Computed values

The (010) surface of ordered Ga0.5Al0.5P (Pmc21) (20.0 Å thick film) was studied in r²SCAN, where its specific surface energy equals 0.9 J/m^2.
ordered Si0.5Ge0.5O2 (C2221) was studied in PBEsol (remark: doubtful: it includes the strain energy of another functional's geometry), where its formation energy equals -2.3 eV atom⁻¹.
Within r2SCAN+rVV10, gallium substituting for germanium (GaGe) (site 2 of 2) in a sheet of GeAsSe (substituted fraction x = 1/8) is found to have a work function of 5.9 eV.
Within Stillinger-Weber (force field), ZnHgSSe (P3m1) is found to have a V/N of 24 Å3/atom.
A neutral O interstitial in Ta (Im-3m) (32-atom cell) was studied in PBE, where its mean density of states in a window of roughly ±0.4 eV centred on EF equals 1.144 states/eV per atom.
Co2Pt3Ni (C2/m) was studied in PBEsol, where its closest atom–atom distance equals 2.551 Å.
Within r²SCAN, neutral nickel on the arsenic site (NiAs) in pyrite-type nickel diarsenide (As-rich case, periodic cell with 24 atoms) (remark: doubtful: it includes the strain energy of another functional's geometry) is found to have an energy of formation of 2.7 eV.
K2AlF5 (P4/mmm) was studied in PBE, where its shear modulus (VRH average) equals 18.02 GPa, its aggregate Young's modulus Y (VRH) equals 45.67 GPa, its second-order elastic constant C11 equals 56.95 GPa, its second-order elastic constant C12 equals 6.79 GPa, its second-order elastic constant C13 equals 19.48 GPa and its second-order elastic constant C33 equals 110.2 GPa.
ThRu3B2 (P6/mmm) was studied in r²SCAN, where its mean density of states in a window of roughly ±0.4 eV centred on EF equals 0.642 states/eV per atom.
Within PBEsol, a free-standing 2D crystal of AlB3P4 is found to have an ionization potential of 5.3 eV.
Within PBE, the (0001) surface of stannic oxide (P3221) (8.4 Å thick film) is found to have an electron affinity of 5.4 eV. Experimentally, SnO2 (P42/mnm) has an electron affinity of 4.5 eV.
The (11-20) surface of Ag (R-3m) (4.3 Å film) was studied in PBEsol, where its mean NN distance equals 2.765 Å, its slab thickness d between the centres of the outermost atoms equals 2.745 Å and its closest atom–atom distance equals 2.736 Å.
Within HSE06@PBE, Cl substituting for O (site 1 of 6) in Ba3Sr3P4O16 (C2/m) (1 in 16) (remark: doubtful) is found to have a calculated largest eigenvalue gap in the neighborhood of the Fermi level of 2.392 eV.
A sheet of Hf2ZrSnSe8 was studied in PBE (remark: doubtful: it includes the strain energy of another functional's geometry), where its formation energy equals -1.1 eV atom⁻¹.
The (100) surface of ordered TiGe0.5Si1.5 (C2) (8.4 Å thick film) was studied in PBEsol, where its specific surface energy equals 1.9 J/m^2.
Indium substituting for aluminum (InAl) in copper aluminium diselenide (Amm2) (substituted fraction x = 1/9) was studied in rev-vdW-DF2, where its substitution energy equals 0.6 eV.
Within GFN1-xTB (tight binding), AlGa2P2As (Imm2) is found to have a shear modulus (VRH average) of 34.53 GPa and an aggregate Young's modulus Y (VRH) of 87.25 GPa.
Within r²SCAN, MnFeNi (P3m1) is found to have a mean density of states in a window of roughly ±0.4 eV centred on EF of 1.341 states/eV per atom.
Within LDA, CsVBr3 (P63/mmc) (remark: not the ground state) is found to have a largest atomic spin magnetic moment of 3.083 μ_B. In the lab, CsVBr3 (P63/mmc) shows an ordered moment of 1.87 μB (for V, neutron diffraction).
The (100) surface of ordered Ge0.25Si0.75 (C2/m) (hydrogen-terminated film, 12.7 Å thick) was studied in PBEsol, where its ionization potential equals 4.6 eV.
Mg2Ni (I4/mcm) was studied in LDA (remark: doubtful), where its mean density of states in a window of roughly ±0.2 eV centred on EF equals 0.315 states/eV per atom.
Within r²SCAN, a neutral missing nitrogen atom (VN) (site 5 of 5) in YSc2In2N5 (R3m) (pure-element reservoirs, 30-atom supercell) (remark: doubtful) is found to have an energy of formation of 3.0 eV.
Within revPBE, the (11-20) surface of TiRh (P-6m2) (10.0 Å thick film) is found to have a mean density of states in a window of roughly ±0.2 eV centred on EF of 1.270 states/eV per atom.
Within HSEsol, the (100) surface of In2AlAs3 (I-4m2) (6.3 Å film) is found to have a calculated direct band gap of 1.397 eV.